[r2SCAN+rVV10] Zr5Sb3S (space group P63/mcm): volume = 21 Å³/atom
[r2SCAN meta-GGA] K3SbS3 (space group P213): volume = 31 Å³/atom
[r2SCAN meta-GGA] InAlN2 (space group Pmc21): volume = 13 Å³/atom
[r2SCAN meta-GGA] Tm3Cu3Bi4 (space group I-43d): volume = 23 Å³/atom
[r2SCAN+rVV10] full-Heusler ScNi2In: volume = 15 Å³/atom
[r2SCAN+rVV10] BiMgScSe4 (space group P2/m): volume = 24 Å³/atom
[r2SCAN meta-GGA] Tb6CoBi2 (space group P-62m): volume = 28 Å³/atom
[r2SCAN+rVV10] GeSi2S6 (space group C2/c): volume = 22 Å³/atom
[r2SCAN+rVV10] Sr2Pd2Bi3 (space group Cmcm): volume = 27 Å³/atom
[r2SCAN meta-GGA] Pd4GeAs (space group Pnma): volume = 15 Å³/atom
[r2SCAN meta-GGA] Cu2BeSiTe4 (space group I-42m): volume = 25 Å³/atom
[r2SCAN meta-GGA] SrY2O (space group R-3m): volume = 26 Å³/atom
[r2SCAN+rVV10] KMgAs (space group P4/nmm): volume = 26 Å³/atom
[r2SCAN meta-GGA] BaPtSn3 (space group I4mm): volume = 27 Å³/atom
[r2SCAN meta-GGA] Ra2Ti3Ta4O18 (space group P21/c): volume = 13 Å³/atom
[DFT (PBEsol)] Ni2Ir (space group Cmcm): volume = 12 Å³/atom
[r2SCAN+rVV10] inverse trirutile Cr2WO6 (space group P42/mnm): volume = 10 Å³/atom; vs measured: volume 10.35 Å³/atom (diffraction)
[r2SCAN meta-GGA] Fe4Al3 (space group P1): volume = 13 Å³/atom
[r2SCAN meta-GGA] Ba15ZnZr10O35 (space group I-4), spin-unpolarized: volume = 16 Å³/atom
[r2SCAN meta-GGA] CeTiGe (space group P4/nmm): volume = 23 Å³/atom
[r2SCAN+U+rVV10] Li5Ni2CoMn2O10 (space group P1): volume = 8 Å³/atom
[r2SCAN+rVV10] NaInSnSe4 (space group I-4): volume = 31 Å³/atom
[r2SCAN meta-GGA] Cu2CdSiTe2S2 (space group C2): volume = 23 Å³/atom
[r2SCAN meta-GGA] Al2SeO6 (space group Pnnm): volume = 9 Å³/atom
[r2SCAN meta-GGA] Mg2Ru5B4 (space group Pbam): volume = 11 Å³/atom; vs measured: volume 11.25 Å³/atom (diffraction)
[r2SCAN meta-GGA] Bi8Zn16V7SbO48 (space group P1): volume = 13 Å³/atom
[r2SCAN meta-GGA] LaCuIn4 (space group Cmcm): volume = 24 Å³/atom
[PBE0] Sr7Mg16HgO24 (space group Fmmm), spin-unpolarized: volume = 12 Å³/atom
[DFT-LDA] FeB-type hafnium monoboride (space group Pnma): volume = 12 Å³/atom
[r2SCAN meta-GGA] indium(I) tetrafluoroborate (space group Pnma): volume = 15 Å³/atom; vs measured: volume 16.09 Å³/atom (diffraction)
[r2SCAN meta-GGA] pyrochlore erbium hafnate: volume = 13 Å³/atom
[r2SCAN+rVV10] Ca16Bi31AsO64 (space group Cm): volume = 17 Å³/atom